- Ho-Au compound HoAu3 (Pmmn, no. 59): r2SCAN+rVV10 mean atomic volume 19.1 Å³ per atom; vs experiment: volume = 19.13 Å³/atom (diffraction)